First-principles data

When NaAs (P4/mmm) is calculated with GGA-PBEsol (remark: without LO-TO splitting), the highest Γ-point phonon frequency is 220 cm^-1.
When tetragonal scandium phosphate (I-4, #82) is calculated with SevenNet-l3i5 (machine-learned potential) (remark: without LO-TO splitting), the highest Γ-point phonon frequency is 1050 cm^-1.
When rhombohedral Ta2NbN3 (R32, #155) is calculated with DFT-LDA (remark: doubtful: differences from other cells or methods may come from unequal k-meshes, smearings or other settings; without LO-TO splitting), the highest Γ-point phonon frequency is 593 cm^-1.
We ran DFT-LDA on orthorhombic titanium monosilicide (Cmmm, #65) (-1.5% biaxial strain parallel to (001)) (remark: without LO-TO splitting) and found that its highest Γ-point phonon frequency is 371 cm^-1.
When orthorhombic Y2NBr3 (Ibam, #72) is calculated with SevenNet-l3i5 (machine-learned potential) (remark: without LO-TO splitting), the highest Γ-point phonon frequency is 583 cm^-1.
We ran PET-OMat-S (machine-learned potential) on monoclinic ordered Sn0.5Ge0.5Se (Pm, #6) (remark: without LO-TO splitting) and found that its highest Γ-point phonon frequency is 158 cm^-1.
We ran MACE-MPA-0 (machine-learned potential) on TiInO3 (R3c) (remark: without LO-TO splitting) and found that its highest Γ-point phonon frequency is 579 cm^-1.
When monoclinic ordered Ge0.5Si2.5N4 (Pm, #6) ([010] axis strained uniaxially by +1.5%) is calculated with GFN1-xTB (tight binding) (remark: without LO-TO splitting), the highest Γ-point phonon frequency is 852 cm^-1.
When tetragonal ordered Zr0.5Ti0.5N (P4/mmm, #123) (under 1.5 GPa) is calculated with GGA-PBE (remark: without LO-TO splitting), the highest Γ-point phonon frequency is 555 cm^-1.
When hexagonal yttrium monotelluride (P-6m2, #187) (+0.75% biaxial strain parallel to (0001)) is calculated with GGA-PBE (remark: without LO-TO splitting), the highest Γ-point phonon frequency is 169 cm^-1.
When tetragonal Bi2NiAlO6 (P4/mmm, #123) is calculated with SevenNet-l3i5 (machine-learned potential) (remark: without LO-TO splitting), the highest Γ-point phonon frequency is 657 cm^-1.
We ran vdW-DF2 on epsilon-iron monosilicide (remark: without LO-TO splitting) and found that its highest Γ-point phonon frequency is 444 cm^-1. Experiment gives it a highest zone-centre phonon of 436 cm⁻¹ (cubic B20, Raman scattering).
We ran MACE-MPA-0 (machine-learned potential) on orthorhombic ordered AlP0.25As0.25Sb0.5 (Ama2, #40) (remark: without LO-TO splitting) and found that its highest Γ-point phonon frequency is 385 cm^-1.
We ran MACE-MPA-0 (machine-learned potential) on cubic Mg4ReN4 (P-43m, #215) (remark: without LO-TO splitting) and found that its highest Γ-point phonon frequency is 526 cm^-1.
When cubic tungsten trioxide (-0.8% biaxial strain parallel to (110)) is calculated with DFT-LDA (remark: without LO-TO splitting), the highest Γ-point phonon frequency is 602 cm^-1.
When trigonal ordered Sn0.2Si0.8C (P3m1, #156) is calculated with GFN1-xTB (tight binding) (remark: without LO-TO splitting), the highest Γ-point phonon frequency is 864 cm^-1.
We ran optB88-vdW on a sheet of WS2 (+1% uniaxial strain along a shortest lattice vector) (remark: without LO-TO splitting) and found that its highest Γ-point phonon frequency is 420 cm^-1.
When rhombohedral Ni2AsI (R3m, #160) is calculated with GGA-PBE (remark: without LO-TO splitting), the highest Γ-point phonon frequency is 265 cm^-1.
When cubic calcium fluoride (Fm-3m, #225) (-1.2% biaxial strain parallel to (001)) is calculated with GGA-PBEsol (remark: without LO-TO splitting), the highest Γ-point phonon frequency is 334 cm^-1. Experimentally, unstrained CaF2 (fluorite, Fm-3m) has a highest zone-centre phonon of 320 cm⁻¹ (Raman spectroscopy).
When rhombohedral SbInSe2Te (R3m, #160) is calculated with PBE+D3(BJ) (remark: without LO-TO splitting), the highest Γ-point phonon frequency is 186 cm^-1.
We ran DFT-LDA on tetragonal Ti2Ag (I4/mmm, #139) (remark: without LO-TO splitting) and found that its highest Γ-point phonon frequency is 298 cm^-1.
When a two-dimensional structure of MnBi2Se4 is calculated with GGA-PBEsol (remark: without LO-TO splitting), the highest Γ-point phonon frequency is 190 cm^-1.
When 2H β-gallium selenide (under 1.5 GPa) is calculated with PET-OMAD-S+D3(BJ) (machine-learned potential) (remark: without LO-TO splitting), the highest Γ-point phonon frequency is 315 cm^-1. When GaSe (hexagonal layered (beta), P63/mmc) at ambient pressure is measured, the highest zone-centre phonon is 306.4 cm⁻¹ (single crystal, Raman scattering).
When cubic BaTaSbO6 (F-43m, #216) is calculated with MACE-MPA-0+D3(BJ) (machine-learned potential) (remark: without LO-TO splitting), the highest Γ-point phonon frequency is 841 cm^-1.
We ran PET-OMat-S+D3(BJ) (machine-learned potential) on ZrO2 (P42/nmc) (at 2.5 GPa) (remark: without LO-TO splitting) and found that its highest Γ-point phonon frequency is 647 cm^-1. In the lab, ZrO2 (tetragonal, P42/nmc) at ambient pressure shows a highest zone-centre phonon of 648 cm⁻¹ (powder, Raman spectroscopy).
When hcp lead (P63/mmc, #194) is calculated with GGA-PBEsol (remark: without LO-TO splitting), the highest Γ-point phonon frequency is 73 cm^-1.
When TaNbSe5 (I4mm) is calculated with MACE-MPA-0 (machine-learned potential) (remark: without LO-TO splitting), the highest Γ-point phonon frequency is 273 cm^-1.
When tetragonal LaScSn (I4/mmm, #139) is calculated with GGA-PBEsol (remark: without LO-TO splitting), the highest Γ-point phonon frequency is 214 cm^-1.
We ran PBE+D3(BJ) on hexagonal LiAu2 (P6/mmm, #191) (remark: without LO-TO splitting) and found that its highest Γ-point phonon frequency is 217 cm^-1.
When orthorhombic ordered HfSn0.5Ge0.5O4 (Immm, #71) ([100] axis strained uniaxially by -2.4%) is calculated with GGA-PBEsol (remark: without LO-TO splitting), the highest Γ-point phonon frequency is 790 cm^-1.
We ran PBE+D3(BJ) on trigonal ordered Hg0.5Zn0.5S (P3m1, #156) (+0.5% biaxial strain parallel to (10-10)) (remark: without LO-TO splitting) and found that its highest Γ-point phonon frequency is 326 cm^-1.
We ran SevenNet-0 (machine-learned potential) on trigonal ordered AlAs0.5P0.5 (P3m1, #156) ((10-10) biaxial strain, ε∥ = +3%, ε⊥ = 0) (remark: without LO-TO splitting) and found that its highest Γ-point phonon frequency is 350 cm^-1.